Compound & Space group & Case & observed & Method & Remark & Result \\
\hline
Ga$_7$P$_2$As$_5$ & Cm & - & - & r2SCAN meta-GGA & - & length of lattice vector a 17.28 Å; b-axis lattice constant 3.963 Å; unit cell dimension c 9.703 Å \\
Sc$_4$As$_3$Te & Cmmm & zirconium at the scandium position (next to 5 As and 1 Te), 1 in 16 & - & r2SCAN+SOC & - & electronic DOS in a window of about ±0.4 eV centered on the Fermi energy 0.325 states/eV per atom \\
VNi$_3$ & Pmmn & (001) slab, 8.7 Å film & - & DFT-LDA & doubtful: it includes the strain energy of another functional's geometry & surface energy σ 2.76 J/m2 \\
W3Mo2Ni & Amm2 & (110) surface, 7.8 Å film & - & HSE06 hybrid DFT & - & electronic DOS in a window of about ±0.2 eV centered on the Fermi energy 0.615 states/eV per atom \\
cinnabar (mercuric sulfide) & P3$_2$21 & lead at the mercury position, 1 in 12 & - & HSE06 hybrid DFT & doubtful: it includes the strain energy of another functional's geometry & substitutional energy -0.20 eV \\
RbSnCl2I & P-1 & (110) surface, 18.4 Å film & - & sX-LDA & - & calculated direct gap E$_g$,dir 3.112 eV \\
Ca$_2$HgSn & Fm-3m & silver at the mercury position, 1 in 8 & - & SCAN & - & calculated occupied-unoccupied gap 0.000 eV \\
TiCo2Al3 & P4/mmm & neutral Ti-on-Al antisite (8-fold site), 24-atom cell & - & DFT (PBEsol) & - & electronic DOS in a window of about ±0.4 eV centered on the Fermi energy 0.622 states/eV per atom \\
Nb6NiCu & I4/mmm & (100) surface, 11.6 Å film & - & HSE06 hybrid DFT & - & calculated energy gap 0.00 eV \\
In$_5$AlP$_4$Sb$_2$ & P3m1 & neutral aluminum-on-antimony antisite (site 2 of 2), 36-atom cell, from the pure elements & - & SevenNet-0 (machine-learned potential) & - & E$_f$ 0.91 eV \\
TiRuSi & Pnma & (100) slab, 12.1 Å film & - & DFT-LDA & doubtful: it includes the strain energy of another functional's geometry & surface energy σ 2.80 J/m2 \\
Hf$_2$PtNiSi$_2$ & R3m & (11-20) slab, 10.4 Å film & - & r2SCAN+rVV10 & - & E$_{vac}$ − E$_{CBM}$ 4.09 eV \\
Fe5Pt3Pd2 & P4/mmm & - & - & EAM (force field) & - & wavenumber of the lowest-lying optical phonon at the Brillouin zone centre (negative if imaginary) 41.51 cm⁻¹ \\
β-distrontium silicate & - & nickel at the silicon position, 1 in 4 & - & r2SCAN+rVV10 & - & substitutional energy 8.62 eV \\
Ga$_4$N$_3$P & R3m & neutral gallium vacancy (site 2 of 4), 32-atom cell & - & r2SCAN meta-GGA & - & electronic DOS in a window of about ±0.4 eV centered on the Fermi energy 0.199 states/eV per atom \\
magnesium diiodide (MgI$_2$) & R-3m & ultrathin sheet, 1 layer & - & r2SCAN+rVV10 & - & calculated direct gap E$_g$,dir 4.704 eV \\
wurtzite boron monophosphide & - & - & BP (F-43m): smallest direct gap = 4.25 eV (film, photo- and electroreflectance) & HSE06@PBE & - & calculated direct gap E$_g$,dir 3.600 eV \\
Cu$_2$Au$_7$ & P-31m & - & - & DFT-LDA & doubtful: it includes the strain energy of another functional's geometry & ΔE$_f$ 0.03 eV/atom \\
Sc$_3$Al$_2$As$_3$Se$_3$ & Pmm2 & - & - & r2SCAN meta-GGA & - & D$_{calc}$ 3.511 g/cm3; average nearest-neighbor distance 2.474 Å; length of lattice vector a 4.116 Å; b-axis lattice constant 12.58 Å; unit cell dimension c 5.941 Å; mean Al–neighbor distance (4 nearest neighbors) 2.462 Å \\
TiAuZn$_2$ & Fm-3m & (110) slab, 8.7 Å film & - & DFT (PBEsol) & - & electron work function 4.50 eV \\
RuNi4 & Immm & (001) surface, 6.2 Å film & - & SevenNet-0 (machine-learned potential) & - & surface energy σ 2.07 J/m2 \\
CdMn2Br6 & P-31m & - & - & rVV10 & - & wavenumber of the lowest-lying optical phonon at the Brillouin zone centre (negative if imaginary) 41.07 cm⁻¹ \\
Ba$_4$Ti$_3$O$_{10}$ & Fmm2 & phosphorus at the oxygen position (site 2 of 4), 1 in 20 & - & r2SCAN+rVV10 & doubtful: it includes the strain energy of another functional's geometry & substitutional energy 5.86 eV \\
Mn$_2$CoZn & F-43m & - & - & DFT (PBEsol) & doubtful & wavenumber of the lowest-lying optical phonon at the Brillouin zone centre (negative if imaginary) 202.1 cm⁻¹ \\
Pd3Au3Ga2 & P-62m & Li substituting for Pd, 1 in 9 & - & r2SCAN+rVV10 & - & electronic DOS in a window of about ±0.4 eV centered on the Fermi energy 0.351 states/eV per atom \\
Ca$_2$MgO$_3$ & P-3m1 & phosphorus at the oxygen position (next to 3 Ca and 3 Mg), 1 in 12 & - & DD-r2SCANH & doubtful & calculated largest eigenvalue gap in the neighborhood of the Fermi level 2.526 eV \\
TaSi7C8 & Cm & - & - & r2SCAN+SOC & - & electronic DOS in a window of about ±0.4 eV centered on the Fermi energy 0.142 states/eV per atom \\
Rb$_4$OBr$_2$ & I4/mmm & (100) slab, 8.1 Å film & - & DFT-LDA & - & IP 1.94 eV \\
chalcopyrite-ordered Ga$_2$AsSb & - & (110) slab, 8.4 Å film & - & MACE-MPA-0 (machine-learned potential) & - & surface energy σ 0.48 J/m2 \\
MgY3Pd2CuAl2 & Amm2 & - & - & WC & - & electronic DOS in a window of about ±0.4 eV centered on the Fermi energy 0.633 states/eV per atom \\
Ir$_5$Co$_9$ & P3m1 & - & - & PBEsol+DMFT & - & largest lasting magnetic moment of any d shell in the paramagnetic regime 0.869 μB; largest equal-time local magnetic moment of any d shell 1.652 μB \\
Ru$_4$Co & R-3m & (10-11) slab, 9.1 Å film & - & r2SCAN meta-GGA & - & electronic DOS in a window of about ±0.2 eV centered on the Fermi energy 1.131 states/eV per atom; spin polarisation near the Fermi level -0.55 %; largest local spin magnetic moment μ$_{spin}$ 1.999 μB \\